Relaxed structures from a DFT study of Pb on C's site in Si2CN4 (Aea2)

They can include metastable forms and reference structures, such as a clean host or a free molecule. Learned potentials proposed many of the starting structures, and made any amorphous part.

A periodic cell (C23N96PbSi48, charge -2), relaxed in r2SCAN:
168
Lattice="0 -13.9259 0 0 0 -14.5487 10.9346 -6.963 -7.2743" pbc="T T T"
Pb 10.291 -20.348 -21.219
N 10.207 -16.919 -21.084
Si 7.607 -18.085 -19.371
Si 10.334 -16.668 -19.382
Si 8.759 -9.76 -19.446
C 10.845 -13.871 -19.059
N 8.39 -8.136 -19.097
C 8.086 -6.971 -19.064
N 10.493 -15.023 -19.021
N 7.8 -5.8 -18.98
N 7.526 -10.723 -18.696
N 10.253 -10.139 -18.676
N 8.832 -17.135 -18.638
Si 4.996 -9.738 -17.058
Si 8.687 -16.758 -16.967
Si 7.691 -11.1 -17.024
Si 10.427 -9.778 -17.009
N 5.569 -8.139 -16.999
Si 5.939 -4.127 -16.962
C 5.535 -6.942 -16.853
C 8.178 -13.933 -16.769
N 8.075 -12.731 -16.778
C 10.91 -6.949 -16.789
N 8.275 -15.134 -16.7
N 10.818 -8.154 -16.732
N 5.523 -5.745 -16.679
N 6.173 -10.741 -16.276
N 8.907 -10.138 -16.259
N 3.476 -9.966 -16.272
N 7.467 -17.724 -16.218
N 10.204 -17.106 -16.218
N 4.752 -3.13 -16.217
N 3.765 -7.745 -14.665
Si 6.008 -11.095 -14.596
Si 8.747 -9.796 -14.582
Si 3.436 -9.42 -14.605
Si 7.628 -18.09 -14.548
Si 10.372 -16.766 -14.547
Si 4.923 -16.712 -14.536
Si 0.772 -10.635 -14.458
C 3.196 -6.693 -14.48
Si 2.185 -4.041 -14.543
N 0.263 -1.244 -14.39
N 5.43 -15.122 -14.281
N 10.737 -15.135 -14.263
C 5.523 -13.921 -14.333
C 10.916 -13.943 -14.316
N 5.65 -12.723 -14.33
N 8.376 -8.171 -14.304
C 8.191 -6.98 -14.33
N 8.013 -5.789 -14.297
N 2.674 -5.633 -14.256
N 6.111 -17.746 -13.802
N 8.857 -17.13 -13.795
N 7.538 -10.776 -13.847
N 4.828 -10.125 -13.84
N 10.26 -10.147 -13.827
N 0.64 -3.892 -13.833
N 3.397 -3.051 -13.794
N 1.19 -12.078 -13.7
N 2.063 -9.777 -13.728
Si 2.018 -11.192 -12.384
Si 7.671 -11.128 -12.167
Si 0.545 -4.141 -12.156
Si 8.705 -16.777 -12.117
Si 4.885 -9.864 -12.142
Si 10.402 -9.789 -12.148
Si 5.969 -4.205 -12.127
Si 3.266 -2.732 -12.106
N 8.326 -15.152 -11.851
C 8.197 -13.954 -11.912
N 8.075 -12.755 -11.917
N 10.764 -8.154 -11.899
C 5.449 -7.036 -11.88
N 5.641 -5.84 -11.876
N 5.266 -8.225 -11.819
N 3.05 -15.052 -11.725
C 2.751 -13.87 -11.68
N 0.233 -5.749 -11.735
N 2.502 -12.703 -11.53
N 7.492 -17.753 -11.379
N 10.226 -17.12 -11.366
N 6.157 -10.803 -11.415
N 0.649 -10.612 -11.374
N 3.393 -10.283 -11.448
N 8.883 -10.156 -11.418
N 2.047 -3.737 -11.394
N 4.773 -3.227 -11.375
Si 0.499 -11.079 -9.754
Si 3.224 -9.874 -9.812
Si 7.66 -18.1 -9.7
Si 4.932 -16.786 -9.708
Si 10.377 -16.723 -9.691
Si 5.99 -11.15 -9.739
Si 8.734 -9.817 -9.731
Si 2.205 -4.183 -9.742
N 2.867 -8.215 -9.56
C 2.723 -7.019 -9.563
N 10.627 -15.069 -9.457
C 5.488 -13.978 -9.469
C 10.92 -13.899 -9.483
N 5.676 -12.788 -9.459
N 0.053 -12.708 -9.504
N 8.322 -8.188 -9.511
C 8.179 -6.995 -9.514
N 2.586 -5.815 -9.503
N 8.038 -5.797 -9.45
N 5.316 -15.17 -9.409
N 2 -10.762 -8.963
N 7.499 -10.763 -8.989
N 4.743 -10.206 -9.005
N 10.217 -10.181 -8.976
N 0.695 -3.804 -8.973
N 3.421 -3.23 -8.96
N 6.147 -17.752 -8.945
N 8.868 -17.129 -8.948
Si 8.684 -16.72 -7.279
Si 2.17 -11.118 -7.302
Si 7.705 -11.075 -7.307
Si 4.913 -9.816 -7.342
Si 10.485 -9.662 -7.3
Si 0.537 -4.159 -7.299
Si 5.986 -4.169 -7.268
Si 3.256 -2.841 -7.299
N 2.879 -15.136 -7.059
N 8.127 -15.12 -7.11
C 2.708 -13.942 -7.071
C 8.119 -13.912 -7.091
N 5.271 -8.177 -7.112
C 5.439 -6.985 -7.081
N 2.538 -12.749 -7.019
N 8.092 -12.706 -7.019
N 0.159 -5.787 -7.031
N 5.602 -5.792 -6.991
N 6.159 -10.746 -6.581
N 3.406 -10.163 -6.562
N 8.893 -10.072 -6.572
N 7.498 -17.739 -6.507
N 0.666 -10.76 -6.519
N 2.042 -3.798 -6.535
N 4.764 -3.192 -6.532
Si 4.903 -16.724 -4.861
Si 6.021 -11.096 -4.906
Si 3.271 -9.779 -4.89
Si 2.201 -4.128 -4.85
Si 0.537 -11.099 -4.832
C 5.482 -13.912 -4.665
N 2.946 -8.133 -4.657
N 5.287 -15.099 -4.642
C 0.017 -13.926 -4.614
N 0.205 -12.736 -4.551
N 5.682 -12.726 -4.632
C 2.778 -6.939 -4.649
N 2.621 -5.745 -4.588
N 4.785 -10.16 -4.162
N 6.098 -17.682 -4.087
N 2.043 -10.69 -4.097
N 0.682 -3.788 -4.118
N 3.389 -3.123 -4.106
Si 2.241 -10.987 -2.395
Si 0.536 -4.113 -2.425
Si 3.246 -2.725 -2.426
N 2.962 -15.003 -2.22
C 2.792 -13.808 -2.203
N 2.664 -12.609 -2.172
N 0.278 -5.769 -2.189
N 0.724 -10.613 -1.653
N 2.034 -3.69 -1.681

A periodic cell (C11N48PbSi24, charge -4), relaxed in r2SCAN with forces of up to 0.28 eV/Å left:
84
Lattice="10.9346 0 0 5.4673 -6.963 -7.2743 5.4673 6.963 -7.2743" pbc="T T T"
Pb 12.622 -0.134 -14.346
C 16.351 0.057 -14.348
C 13.516 0.028 -12.172
N 19.461 -1.145 -11.862
C 19.14 0.016 -11.937
N 18.796 1.169 -11.946
N 13.521 1.239 -11.698
N 13.845 -1.084 -11.583
Si 7.645 -4.175 -9.689
Si 13.097 -4.141 -9.706
Si 10.353 -2.828 -9.725
Si 15.845 -2.817 -9.67
Si 11.398 2.844 -9.712
Si 16.914 2.809 -9.741
Si 14.174 4.121 -9.683
Si 8.664 4.235 -9.724
N 10.792 -1.195 -9.56
N 16.661 1.142 -9.62
C 10.923 0.004 -9.533
C 16.422 -0.027 -9.485
N 11.051 1.201 -9.44
N 16.216 -1.203 -9.302
N 17.051 -3.792 -8.955
N 14.303 -3.171 -8.953
N 8.837 -3.098 -8.958
N 7.45 3.232 -8.986
N 11.578 -3.767 -8.946
N 12.896 3.233 -8.934
N 15.623 3.608 -8.928
N 10.176 3.784 -8.945
Si 11.381 -4.081 -7.271
Si 14.155 -2.797 -7.287
Si 8.642 -2.656 -7.286
Si 13.071 2.879 -7.266
Si 10.323 4.182 -7.282
Si 5.921 -4.261 -7.249
Si 7.413 3.184 -7.203
Si 15.938 3.827 -7.206
N 13.7 -1.161 -7.069
N 8.362 -1.01 -7.07
C 13.58 0.039 -7.068
C 8.273 0.223 -7.11
N 8.22 1.423 -7.114
N 10.828 5.815 -7.11
N 10.966 -5.702 -6.985
N 13.441 1.24 -7.012
N 5.493 -5.779 -6.854
N 6.346 4.776 -6.941
N 15.657 -3.119 -6.563
N 7.464 -3.661 -6.531
N 12.913 -3.749 -6.542
N 10.193 -3.063 -6.542
N 5.887 2.448 -6.498
N 11.563 3.24 -6.513
N 14.317 3.833 -6.537
N 8.843 3.934 -6.476
Si 7.628 -4.174 -4.875
Si 13.078 -4.13 -4.874
Si 4.883 -2.84 -4.887
Si 10.328 -2.758 -4.852
Si 5.952 2.613 -4.796
Si 11.41 2.906 -4.828
Si 14.197 4.151 -4.848
Si 8.642 4.303 -4.792
N 5.245 -1.199 -4.694
N 10.726 -1.132 -4.558
C 10.902 0.062 -4.606
N 11.073 1.254 -4.608
C 5.466 -0.058 -4.398
N 6.113 -3.739 -4.093
N 11.561 -3.738 -4.139
N 3.387 -3.236 -4.118
N 8.823 -3.107 -4.102
N 5.72 1.081 -4.066
N 7.467 3.17 -4.109
N 12.915 3.289 -4.098
N 4.739 3.68 -4.104
N 10.185 3.838 -4.078
N 3.048 -1.086 -2.455
N 2.692 1.222 -2.403
N 8.446 -1.182 -2.091
C 8.233 0.007 -2.131
N 8.02 1.195 -2.122
C 2.602 0.015 -1.951

A periodic cell (C23N96PbSi48, charge -3, atomic moments summing to 0.6 μB), relaxed in r2SCAN with forces of up to 0.14 eV/Å left:
168
Lattice="0 -13.9259 0 0 0 -14.5487 10.9346 -6.963 -7.2743" pbc="T T T"
N 10.26 -17.187 -21.093
N 9.704 -8.704 -20.857
Pb 10.884 -20.852 -20.064
Si 8.861 -9.698 -19.624
Si 7.62 -18.152 -19.37
Si 10.402 -16.813 -19.439
N 10.728 -15.172 -19.144
N 7.753 -5.851 -19.002
C 8.005 -7.044 -18.921
N 8.214 -8.22 -18.766
N 8.881 -17.19 -18.664
N 7.525 -10.679 -18.702
N 10.242 -10.251 -18.607
Si 7.677 -11.031 -17.052
Si 8.725 -16.724 -17.017
Si 10.4 -9.8 -16.988
Si 4.935 -9.713 -17
Si 5.962 -4.067 -16.961
N 8.364 -15.081 -16.827
C 8.188 -13.882 -16.828
N 8.009 -12.692 -16.768
N 10.792 -8.17 -16.668
N 5.27 -8.073 -16.731
C 10.933 -6.972 -16.693
C 5.426 -6.88 -16.729
N 5.567 -5.682 -16.66
N 6.167 -10.666 -16.254
N 3.428 -10.079 -16.25
N 7.487 -17.644 -16.227
N 10.232 -17.09 -16.245
N 8.898 -10.139 -16.207
N 4.756 -3.09 -16.209
Si 7.644 -18.03 -14.562
Si 10.377 -16.722 -14.574
N 0.193 -12.896 -14.638
Si 0.529 -11.308 -14.61
Si 5.99 -11.047 -14.588
Si 3.223 -9.76 -14.563
Si 8.733 -9.758 -14.554
Si 4.915 -16.683 -14.525
Si 2.212 -4.101 -14.531
N 5.637 -12.682 -14.359
N 5.356 -15.073 -14.27
N 10.731 -15.085 -14.319
C 5.48 -13.875 -14.335
C 10.919 -13.893 -14.307
N 2.889 -8.116 -14.312
N 8.36 -8.124 -14.291
C 2.789 -6.915 -14.35
C 8.189 -6.931 -14.34
N 2.711 -5.711 -14.337
N 8.018 -5.738 -14.329
N 6.139 -17.673 -13.799
N 8.871 -17.082 -13.805
N 2.033 -10.721 -13.823
N 7.5 -10.706 -13.81
N 4.769 -10.097 -13.835
N 10.236 -10.114 -13.77
N 0.703 -3.841 -13.783
N 3.411 -3.11 -13.777
Si 2.214 -11.172 -12.166
Si 4.894 -9.765 -12.156
Si 8.709 -16.74 -12.121
Si 7.637 -11.087 -12.14
Si 10.364 -9.749 -12.088
Si 0.556 -4.187 -12.097
Si 5.983 -4.129 -12.126
Si 3.257 -2.721 -12.085
C 2.504 -13.953 -12.049
C 10.899 -20.845 -11.88
N 8.295 -15.119 -11.872
C 8.144 -13.923 -11.914
N 7.992 -12.728 -11.906
N 5.293 -8.145 -11.872
C 0.045 -7.028 -11.887
C 5.458 -6.954 -11.919
N 5.628 -5.762 -11.911
N 2.745 -12.716 -11.832
N 10.692 -8.107 -11.834
N 0.314 -5.853 -11.834
N 3.085 -15.043 -11.72
N 7.508 -17.729 -11.376
N 10.228 -17.068 -11.384
N 0.687 -10.785 -11.379
N 6.122 -10.723 -11.412
N 8.861 -10.164 -11.35
N 3.383 -10.093 -11.408
N 2.07 -3.773 -11.354
N 4.782 -3.189 -11.353
Si 5.928 -11.137 -9.757
Si 7.655 -18.13 -9.699
Si 4.946 -16.735 -9.69
Si 10.386 -16.741 -9.688
Si 0.518 -11.127 -9.713
Si 3.235 -9.772 -9.735
Si 2.21 -4.121 -9.686
N 5.406 -12.738 -9.629
Si 8.666 -9.855 -9.648
N 10.611 -15.072 -9.454
C 5.384 -13.936 -9.53
C 10.878 -13.897 -9.459
C 8.09 -7.048 -9.462
N 7.939 -5.851 -9.475
N 5.378 -15.132 -9.361
N 8.184 -8.249 -9.434
N 2.867 -8.144 -9.426
C 2.73 -6.946 -9.448
N 2.595 -5.749 -9.399
N 0.136 -12.735 -9.334
N 8.881 -17.183 -8.951
N 7.455 -10.904 -8.976
N 2.025 -10.732 -8.958
N 4.754 -10.13 -8.983
N 6.148 -17.733 -8.942
N 10.191 -10.161 -8.899
N 0.7 -3.776 -8.916
N 3.431 -3.161 -8.927
Si 8.745 -16.886 -7.254
N 7.29 -13.135 -7.327
Si 7.516 -11.44 -7.309
Si 2.183 -11.069 -7.286
Si 4.927 -9.786 -7.306
Si 5.968 -4.165 -7.267
Si 3.27 -2.784 -7.263
C 7.835 -14.199 -7.151
Si 10.169 -10.068 -7.152
Si 0.533 -4.107 -7.245
C 5.4 -6.962 -7.054
N 2.889 -15.08 -7.015
C 2.729 -13.885 -7.035
N 2.566 -12.691 -6.987
N 5.322 -8.164 -7.026
N 5.451 -5.757 -7.026
N 0.172 -5.741 -6.957
N 8.343 -15.271 -6.932
N 6.091 -10.783 -6.552
N 3.392 -10.082 -6.559
N 7.495 -17.842 -6.515
N 8.872 -10.989 -6.457
N 0.667 -10.705 -6.54
N 2.044 -3.733 -6.494
N 4.786 -3.138 -6.512
Si 0.524 -11.055 -4.858
Si 6.022 -11.033 -4.85
Si 3.263 -9.714 -4.884
Si 4.923 -16.673 -4.839
Si 2.188 -4.07 -4.813
N 2.881 -8.08 -4.652
N 5.269 -15.042 -4.609
C 5.433 -13.844 -4.597
N 0.169 -12.693 -4.614
C 2.727 -6.886 -4.621
N 5.588 -12.654 -4.522
N 2.57 -5.693 -4.534
N 6.131 -17.632 -4.082
N 2.04 -10.667 -4.14
N 4.776 -10.052 -4.135
N 0.668 -3.726 -4.065
N 3.404 -3.094 -4.082
Si 2.203 -11.03 -2.457
Si 0.512 -4.104 -2.381
Si 3.233 -2.733 -2.4
N 2.658 -12.651 -2.31
C 2.736 -13.846 -2.221
N 2.855 -15.045 -2.116
N 0.201 -5.754 -2.148
N 0.72 -10.66 -1.711
N 2.036 -3.729 -1.662

A periodic cell (C11N48PbSi24, charge -3, atomic moments summing to 0.5 μB), relaxed in r2SCAN with forces of up to 0.17 eV/Å left:
84
Lattice="10.9346 0 0 5.4673 -6.963 -7.2743 5.4673 6.963 -7.2743" pbc="T T T"
C 16.406 -0.069 -14.317
C 19.128 -0.07 -11.866
N 19.248 -1.267 -11.842
N 13.985 -1.161 -11.79
N 18.986 1.131 -11.81
C 13.652 0.004 -11.669
N 13.385 1.159 -11.466
Si 10.44 -2.845 -9.756
Si 14.116 3.995 -9.759
Si 13.114 -4.222 -9.727
Si 7.728 -4.123 -9.654
Si 15.846 -2.854 -9.684
N 11.035 -1.25 -9.715
Si 11.381 2.789 -9.732
Si 16.88 2.811 -9.663
Si 8.667 4.241 -9.677
C 10.986 -0.045 -9.626
N 10.942 1.155 -9.488
N 16.029 -1.184 -9.43
C 16.324 -0.014 -9.435
N 16.619 1.153 -9.375
N 8.922 -3.032 -8.966
N 11.613 -3.844 -8.948
N 17.15 -3.649 -8.914
N 14.346 -3.306 -8.946
N 12.889 3.091 -8.941
N 7.45 3.234 -8.939
N 10.173 3.74 -8.932
N 15.625 3.74 -8.95
N 9.274 -0.811 -7.363
Si 11.432 -4.206 -7.274
Si 14.15 -2.921 -7.28
Si 8.879 -2.485 -7.309
Si 13.057 2.723 -7.277
Si 7.618 2.867 -7.27
Si 10.366 4.092 -7.267
Si 6.261 -3.683 -7.175
C 8.679 0.23 -7.198
Si 15.822 4.164 -7.219
N 13.588 -1.328 -7.106
C 13.495 -0.126 -7.104
N 13.379 1.072 -7.053
N 11.019 -5.83 -7.005
N 8.122 1.275 -6.987
N 10.888 5.688 -7.01
N 6.079 3.004 -6.558
N 5.281 5.631 -6.644
N 6.762 -5.123 -6.46
N 12.965 -3.924 -6.516
N 10.257 -3.216 -6.523
N 15.657 -3.118 -6.522
N 11.539 3.064 -6.505
N 14.276 3.64 -6.521
N 8.831 3.856 -6.512
N 7.487 -2.756 -6.424
Si 7.465 -4.286 -5.065
Si 5.99 2.763 -4.876
Si 14.173 4.066 -4.873
Si 13.102 -4.215 -4.816
Si 10.319 -2.941 -4.828
Si 4.839 -2.807 -4.831
Si 11.44 2.738 -4.81
Si 8.715 4.18 -4.826
N 5.065 -1.155 -4.58
C 10.889 -0.1 -4.56
C 5.426 -0.012 -4.564
N 10.685 -1.29 -4.516
N 5.794 1.133 -4.489
N 11.083 1.094 -4.545
N 11.573 -3.88 -4.088
N 6.076 -3.719 -4.086
N 8.827 -3.37 -4.136
N 3.328 -3.186 -4.08
N 12.941 3.149 -4.081
N 7.483 3.204 -4.103
N 4.734 3.655 -4.112
N 10.218 3.711 -4.078
N 8.217 -1.31 -2.303
C 8.094 -0.113 -2.308
N 7.972 1.092 -2.26
N 2.994 -1.099 -2.178
N 2.802 1.267 -2.23
C 2.503 0.054 -1.977
Pb 11.14 0.302 -0.616

A periodic cell (C11N48PbSi24, charge -1, atomic moments summing to 0.7 μB), relaxed in r2SCAN with forces of up to 0.37 eV/Å left:
84
Lattice="10.9346 0 0 5.4673 -6.963 -7.2743 5.4673 6.963 -7.2743" pbc="T T T"
C 16.385 0.034 -14.378
Pb 10.915 0.042 -12.695
N 19.176 -1.186 -11.859
N 13.98 -1.116 -11.858
C 18.952 0.002 -11.882
C 13.812 0.075 -11.887
N 18.781 1.193 -11.855
N 13.591 1.264 -11.865
Si 7.63 -4.147 -9.722
Si 13.133 -4.066 -9.725
Si 10.366 -2.781 -9.711
Si 15.871 -2.785 -9.727
Si 11.465 2.85 -9.711
Si 16.892 2.863 -9.725
Si 8.699 4.141 -9.724
Si 14.197 4.223 -9.721
N 16.27 -1.159 -9.5
C 16.381 0.04 -9.518
N 16.49 1.24 -9.487
N 10.652 -1.143 -9.37
C 10.916 0.035 -9.4
N 11.181 1.212 -9.366
N 11.613 -3.721 -8.975
N 17.077 -3.738 -8.984
N 8.864 -3.193 -8.978
N 14.34 -3.087 -8.977
N 7.489 3.166 -8.976
N 12.967 3.262 -8.978
N 10.218 3.788 -8.975
N 15.687 3.819 -8.985
Si 5.873 -4.16 -7.303
Si 11.457 -4.102 -7.306
Si 8.676 -2.839 -7.305
Si 14.181 -2.727 -7.294
Si 7.648 2.802 -7.294
Si 13.154 2.911 -7.304
Si 10.375 4.17 -7.307
Si 15.955 4.235 -7.302
N 11.111 -5.739 -7.071
N 13.671 -1.122 -7.069
C 8.215 -0.01 -7.083
C 13.616 0.083 -7.08
N 8.15 1.195 -7.075
N 10.723 5.808 -7.078
N 16.005 -5.569 -7.042
N 8.293 -1.213 -7.033
N 13.546 1.287 -7.034
N 5.83 5.64 -7.036
N 7.46 -3.801 -6.564
N 10.209 -3.173 -6.556
N 15.72 -2.947 -6.561
N 6.109 3.023 -6.561
N 11.621 3.241 -6.556
N 14.367 3.878 -6.563
N 12.967 -3.731 -6.55
N 8.864 3.803 -6.55
Si 7.652 -4.088 -4.887
Si 13.093 -4.111 -4.881
Si 4.915 -2.763 -4.867
Si 10.369 -2.778 -4.889
Si 5.98 2.838 -4.866
Si 11.459 2.852 -4.887
Si 8.736 4.188 -4.882
Si 14.177 4.165 -4.886
N 10.756 -1.155 -4.676
C 10.914 0.038 -4.691
N 11.072 1.23 -4.661
N 5.269 -1.155 -4.458
C 5.45 0.037 -4.495
N 5.63 1.23 -4.449
N 6.132 -3.767 -4.122
N 11.59 -3.726 -4.128
N 3.406 -3.196 -4.125
N 8.849 -3.093 -4.137
N 12.979 3.17 -4.137
N 7.488 3.274 -4.126
N 4.762 3.841 -4.123
N 10.239 3.804 -4.13
N 2.874 -1.195 -2.228
N 8.365 -1.114 -2.177
C 2.679 -0.007 -2.222
C 8.219 0.082 -2.224
N 2.516 1.187 -2.186
N 8.038 1.272 -2.242

A periodic cell (C23N96PbSi48, charge -1, atomic moments summing to 0.7 μB), relaxed in r2SCAN:
168
Lattice="0 -13.9259 0 0 0 -14.5487 10.9346 -6.963 -7.2743" pbc="T T T"
N 10.726 -19.628 -21.68
N 10.28 -16.912 -21.08
Si 7.653 -18.079 -19.395
Si 10.408 -16.723 -19.394
Si 8.721 -9.801 -19.412
N 8.239 -8.194 -19.128
C 8.039 -7.002 -19.132
N 7.882 -5.809 -19.085
N 10.748 -15.122 -18.936
N 7.519 -10.787 -18.654
N 6.149 -17.685 -18.636
N 8.899 -17.16 -18.641
N 10.239 -10.127 -18.644
Si 8.729 -16.777 -16.974
Si 7.662 -11.137 -16.976
Si 4.934 -9.793 -16.965
Si 10.386 -9.774 -16.963
Si 5.987 -4.149 -16.967
N 8.34 -15.153 -16.716
C 8.184 -13.958 -16.741
N 8.024 -12.764 -16.706
N 5.319 -8.169 -16.688
C 5.464 -6.973 -16.733
C 10.931 -6.961 -16.665
N 5.614 -5.777 -16.721
N 10.701 -8.145 -16.625
N 7.506 -17.733 -16.216
N 10.242 -17.124 -16.219
N 6.153 -10.768 -16.224
N 3.427 -10.154 -16.227
N 8.878 -10.17 -16.22
N 4.769 -3.192 -16.212
Si 3.234 -9.812 -14.551
Si 7.664 -18.079 -14.539
Si 4.922 -16.76 -14.539
Si 10.399 -16.749 -14.548
Si 0.432 -11.182 -14.547
Si 5.988 -11.123 -14.546
Si 8.72 -9.797 -14.547
Si 2.202 -4.179 -14.538
N 5.314 -15.139 -14.274
N 10.761 -15.116 -14.305
C 5.472 -13.945 -14.309
C 10.933 -13.923 -14.331
N 5.641 -12.752 -14.281
N 2.905 -8.177 -14.286
N 8.335 -8.171 -14.291
C 2.799 -6.978 -14.334
C 8.191 -6.975 -14.31
N 2.718 -5.775 -14.321
N 8.046 -5.778 -14.272
N 0.435 -1.472 -14.241
N 6.149 -17.723 -13.79
N 8.886 -17.109 -13.796
N 2.018 -10.759 -13.805
N 7.503 -10.759 -13.794
N 4.765 -10.165 -13.801
N 10.236 -10.147 -13.796
N 0.656 -3.996 -13.793
N 3.405 -3.176 -13.786
Pb 0.013 -13.852 -12.722
Si 8.736 -16.743 -12.118
Si 2.209 -11.08 -12.143
Si 7.662 -11.101 -12.114
Si 4.932 -9.781 -12.134
Si 10.395 -9.777 -12.12
Si 0.525 -4.176 -12.098
Si 6.008 -4.148 -12.11
Si 3.279 -2.802 -12.119
C 10.931 -20.884 -11.9
N 8.361 -15.112 -11.883
C 2.893 -13.881 -11.851
C 8.202 -13.918 -11.888
N 5.342 -8.163 -11.887
N 10.776 -8.153 -11.879
C 5.496 -6.968 -11.896
N 3.053 -15.075 -11.812
N 2.694 -12.689 -11.835
N 8.043 -12.724 -11.838
N 5.655 -5.776 -11.846
C -0.001 -6.968 -11.71
N 0.184 -5.775 -11.664
N 7.516 -17.699 -11.364
N 10.248 -17.097 -11.374
N 0.69 -10.763 -11.371
N 6.141 -10.754 -11.373
N 3.413 -10.095 -11.378
N 8.876 -10.122 -11.376
N 2.033 -3.725 -11.364
N 4.782 -3.199 -11.36
Si 7.682 -18.061 -9.683
Si 4.946 -16.735 -9.693
Si 10.409 -16.744 -9.688
Si 0.545 -11.108 -9.691
Si 5.992 -11.092 -9.693
Si 8.738 -9.771 -9.689
Si 3.266 -9.748 -9.701
Si 2.204 -4.106 -9.695
N 10.739 -15.105 -9.468
C 5.469 -13.912 -9.458
C 10.925 -13.918 -9.488
C 2.749 -6.925 -9.464
N 8.01 -5.768 -9.456
N 5.322 -15.108 -9.446
N 0.227 -12.739 -9.356
N 5.612 -12.715 -9.413
N 2.909 -8.119 -9.427
N 8.383 -8.147 -9.409
C 8.216 -6.953 -9.449
N 2.594 -5.73 -9.44
N 7.502 -10.728 -8.954
N 10.227 -10.181 -8.953
N 6.16 -17.695 -8.938
N 8.886 -17.084 -8.942
N 2.051 -10.712 -8.944
N 4.777 -10.116 -8.949
N 0.689 -3.76 -8.944
N 3.425 -3.147 -8.941
Si 8.744 -16.711 -7.261
Si 2.208 -11.084 -7.271
Si 7.679 -11.083 -7.28
Si 4.937 -9.758 -7.272
Si 10.477 -9.812 -7.274
Si 0.53 -4.134 -7.273
Si 6.011 -4.122 -7.263
Si 3.267 -2.8 -7.264
C 8.134 -13.91 -7.057
N 2.887 -15.102 -6.997
N 8.208 -15.112 -7.047
C 2.74 -13.905 -7.035
N 2.595 -12.709 -7.017
N 8.038 -12.708 -7.006
N 5.288 -8.129 -7.008
C 5.457 -6.936 -7.034
N 0.171 -5.767 -7.03
N 5.618 -5.744 -6.998
N 7.527 -17.707 -6.513
N 0.692 -10.735 -6.52
N 6.16 -10.717 -6.525
N 3.426 -10.122 -6.518
N 8.903 -10.124 -6.538
N 2.044 -3.771 -6.524
N 4.782 -3.161 -6.516
Si 5.996 -11.101 -4.856
Si 4.923 -16.735 -4.837
Si 0.533 -11.1 -4.842
Si 3.266 -9.781 -4.836
Si 2.197 -4.138 -4.847
N 5.278 -15.108 -4.573
C 5.437 -13.915 -4.622
N 0.152 -12.727 -4.609
N 5.593 -12.721 -4.614
N 2.889 -8.156 -4.564
C 2.727 -6.962 -4.613
N 2.565 -5.768 -4.606
N 2.052 -10.755 -4.102
N 4.789 -10.128 -4.099
N 0.683 -3.781 -4.104
N 3.414 -3.183 -4.089
Si 2.181 -11.106 -2.41
Si 0.527 -4.141 -2.424
Si 3.25 -2.814 -2.409
N 2.926 -15.111 -2.18
C 2.727 -13.922 -2.187
N 2.57 -12.729 -2.167
N 0.174 -5.766 -2.183
N 0.703 -10.692 -1.674
N 2.04 -3.792 -1.666

A periodic cell (C11N48PbSi24, charge -1, atomic moments summing to 0.6 μB), relaxed in r2SCAN with forces of up to 0.59 eV/Å left:
84
Lattice="10.9346 0 0 5.4673 -6.963 -7.2743 5.4673 6.963 -7.2743" pbc="T T T"
C 16.404 -0.002 -14.315
N 19.298 -1.212 -11.919
C 13.642 0.014 -11.901
C 19.161 -0.015 -11.896
N 13.503 1.21 -11.929
N 13.814 -1.176 -11.797
N 18.989 1.175 -11.797
Si 13.132 -4.174 -9.692
Si 7.664 -4.073 -9.678
Si 10.421 -2.823 -9.717
Si 15.839 -2.793 -9.703
Si 11.449 2.821 -9.717
Si 16.965 2.799 -9.7
Si 14.205 4.076 -9.677
Si 8.74 4.175 -9.693
N 10.761 -1.191 -9.475
C 10.936 -0.001 -9.508
C 16.402 0.003 -9.469
N 11.111 1.19 -9.472
N 16.01 -1.134 -9.447
N 16.792 1.141 -9.434
N 11.632 -3.776 -8.934
N 17.115 -3.639 -8.935
N 14.366 -3.253 -8.932
N 8.917 -3.154 -8.942
N 12.953 3.154 -8.942
N 7.504 3.259 -8.931
N 15.69 3.647 -8.933
N 10.238 3.774 -8.935
Si 11.484 -4.144 -7.259
Si 8.757 -2.785 -7.267
Si 14.172 -2.794 -7.274
Si 7.696 2.794 -7.274
Si 13.113 2.784 -7.267
Si 10.387 4.141 -7.259
Si 5.919 -3.977 -7.227
N 13.473 -1.252 -7.183
N 8.39 1.25 -7.19
Si 15.947 3.98 -7.223
C 8.396 0.048 -7.121
C 13.473 -0.049 -7.121
N 11.078 -5.768 -7.011
N 8.439 -1.15 -7.001
N 13.434 1.149 -7.008
N 10.794 5.765 -7.015
N 5.246 -5.412 -6.797
N 5.669 5.418 -6.78
N 13.012 -3.832 -6.512
N 7.5 -3.672 -6.525
N 10.266 -3.175 -6.514
N 15.727 -2.794 -6.529
N 6.141 2.796 -6.528
N 11.603 3.17 -6.514
N 14.367 3.67 -6.522
N 8.859 3.829 -6.513
Si 7.641 -4.125 -4.881
Si 14.229 4.124 -4.879
Si 13.159 -4.173 -4.837
Si 10.404 -2.831 -4.834
Si 4.922 -2.743 -4.824
Si 6.014 2.743 -4.823
Si 11.465 2.83 -4.833
Si 8.71 4.172 -4.839
N 10.785 -1.198 -4.564
C 10.934 0 -4.596
N 11.081 1.198 -4.555
N 5.327 -1.193 -4.293
C 5.469 0 -4.348
N 5.613 1.192 -4.287
N 6.138 -3.759 -4.111
N 11.63 -3.799 -4.101
N 3.41 -3.16 -4.094
N 8.884 -3.191 -4.092
N 7.526 3.16 -4.093
N 12.985 3.189 -4.093
N 4.797 3.756 -4.11
N 10.239 3.801 -4.103
N 3.014 -1.123 -2.202
C 8.132 -0.06 -2.208
C 2.807 0.064 -2.209
N 7.928 1.126 -2.201
N 8.39 -1.24 -2.127
N 2.541 1.241 -2.126
Pb 10.941 -0.003 -0.798
